formula & space group & system & measured & method & calculated band-gap energy [eV] \\
\hline
PdGeS4 & #10 & at p = 2 GPa & - & vdW-DF-C09 & 0.00 \\
CaAl2Si2-type BaCd2As2 & - & - & band gap 0.73 eV (powder, photoluminescence) & LAK & 0.89 \\
Cs2SrSnTe4 & #121 & constrained to the Rb2SrSnTe4 lattice & - & HSE12s & 1.92 \\
Au3Cu & #123 & - & Au3Cu (ordered L1_2, Pm-3m): band gap 0 eV (metallic, no gap) & WC+SOC & 0.00 \\
TiRh5 & #65 & at p = 10 GPa & - & LDA & 0.00 \\
TiMo3S4Te4 & #156 & uniaxial [11-20] strain of -0.5% & - & r2SCAN & 0.00 \\
Ti3Mo5 & #69 & - & - & r²SCAN+SOC & 0.00 \\
RbPtO6I & P312 & - & - & evGW@r²SCAN & 5.08 \\
PtAg3 & #221 & - & - & LDA (VWN) & 0.00 \\
RbCdCl3 & P63/mmc & -0.75% biaxial strain in the (10-10) plane & - & HSE06 & 4.92 \\
SrCuAsF & #129 & strained +2.25% in shear between [100] and [001] & - & HSEsol & 0.00 \\
ScRhNiIn & #44 & - & - & HSE06 & 0.00 \\
CsRbLi2Hg2Se4 & #35 & - & - & evGW0@PBEsol & 3.41 \\
Cu3Te2 & #164 & constrained to the Ag3Te2 lattice & - & HISS & 0.00 \\
Ca2BrF3 & #224 & - & - & r²SCAN+D3(BJ)-ATM & 5.94 \\
ε-InSe & - & - & band gap 1.31 eV (4 K, near-band-edge photoluminescence peak) & rev-vdW-DF2 & 0.15 \\
Ba2GaTaO6 & Fm-3m & on the lattice of Ba2InTaO6 & - & PBEsol & 3.37 \\
Au2Cu3 & I4/mmm & at 6 GPa & - & HSE06 & 0.00 \\
NiAs-type ScTe & P63/mmc & -1% uniaxial strain along [1-100] & - & AM05 & 0.00 \\
InAl4N2P3 & R3m & +3% biaxial strain in the (10-10) plane & - & HISS+SOC & 0.64 \\
W2S3Te & Pm & - & - & HSE06+D3 & 1.47 \\
BeCdSSe & #26 & - & - & GW (G0W0 from r²SCAN) & 3.30 \\
CdZn2Se2Te & #36 & - & - & SOGGA11-X & 3.74 \\
AlB2-type WB2 & - & - & WB2 (P63/mmc): band gap 0 eV (metallic, no gap) & HISS & 0.00 \\
ordered AlAs0.25Sb0.75 & #156 & - & - & BEEF-vdW & 0.31 \\
Ba2Cu2Cd2S5 & #12 & - & band gap 2.21 eV (UV-vis diffuse reflectance) & HSE06 & 2.16 \\
ordered PbSe0.8Te0.2 & #71 & - & - & rev-vdW-DF2 & 0.32 \\
ZnSe & P42/mnm & - & ZnSe (F-43m): band gap 2.7 eV (p-type) & rSCAN & 1.98 \\
Sc3Zn2Sn & #123 & - & - & HSEsol & 0.00 \\
ordered BaSe0.75Te0.25 & #139 & - & - & GLLB-SC & 3.76 \\
GaAuO3 & Cmmm & - & - & HSE06 & 2.70 \\
Pb2WO5 & #15 & - & band gap 3.4 eV (powder, UV/Vis reflectance edge) & PBEsol & 1.55 \\